First-principles data

Crystal & Space group & Method & Result & expt. \\
\hline
perovskite caesium calcium chloride & - & PBE+D3 & lattice parameter a 5.393 Å & a = 5.396 Å (perovskite) \\
orthorhombic zinc monoantimonide & - & r²SCAN-L & lattice parameter a 6.194 Å; unit-cell parameter b 7.684 Å; lattice constant c 8.074 Å & a = 6.205, b = 7.746, c = 8.103 Å (orthorhombic ZnSb, 300 K, powder XRD, on the paper's own axes) \\
lanthanum calcium oxoborate (Ca4LaO(BO3)3) & Cm & r²SCAN0 & lattice parameter a 8.124 Å; unit-cell parameter b 15.985 Å; lattice constant c 3.618 Å; beta 101.43 ° & a = 8.168, b = 16.081, c = 3.63 Å (X-ray diffraction, on the paper's own axes) \\
bcc elemental potassium & - & vdW-DF2 & lattice parameter a 5.173 Å & a = 5.247 Å (bcc) \\
copper (Cu) & - & PBE+D3 & lattice parameter a 3.563 Å & a = 3.61 Å (fcc, 298 K) \\
cubic La2O3 & Ia-3 & r²SCAN & lattice parameter a 11.379 Å & a = 11.36 Å (cubic) \\
alpha-magnesium dihydride & P42/mnm & GGA-PBEsol & lattice parameter a 4.478 Å; lattice constant c 3.009 Å & a = 4.501, c = 3.01 Å (α, rutile) \\
double perovskite strontium yttrium tantalate & - & PBE0 & lattice parameter a 5.796 Å; unit-cell parameter b 5.878 Å; lattice constant c 10.055 Å; beta 125.01 ° & - \\
Cs2Sb & Pnma & B3LYP & lattice parameter a 16.993 Å; unit-cell parameter b 6.687 Å; lattice constant c 11.412 Å & a = 15.985, b = 6.319, c = 10.995 Å (diffraction, on the paper's own axes) \\
sulvanite Cu3VS4 & - & BEEF-vdW & lattice parameter a 5.470 Å & a = 5.38 Å (H2_4, diffraction) \\
Mg3Al2Si3O12 & Ia-3d & RPBE & lattice parameter a 11.674 Å & a = 11.459 Å (298 K, X-ray powder diffraction at 25 °C) \\
half-Heusler LaPdBi & - & DFT-LDA & lattice parameter a 6.784 Å & a = 6.82 Å \\
Sc3CrO6 & R-3 & optB88-vdW & lattice parameter a 8.795 Å; lattice constant c 10.229 Å & a = 8.82, c = 10.22 Å \\
Ti2Ag & I4/mmm & LAK & lattice parameter a 2.965 Å; lattice constant c 12.337 Å & a = 2.95 Å (MoSi2 type (C11b)) \\
KEuPSe4 & P21/m & GGA-PBE & lattice parameter a 6.936 Å; unit-cell parameter b 6.981 Å; lattice constant c 9.265 Å; beta 107.30 ° & a = 6.847, b = 6.952, c = 9.044 Å (crystal structure refinement, on the paper's own axes) \\
MgCu2-type LuAl2 & - & r²SCAN0 & lattice parameter a 7.718 Å & a = 7.742 Å (powder XRD) \\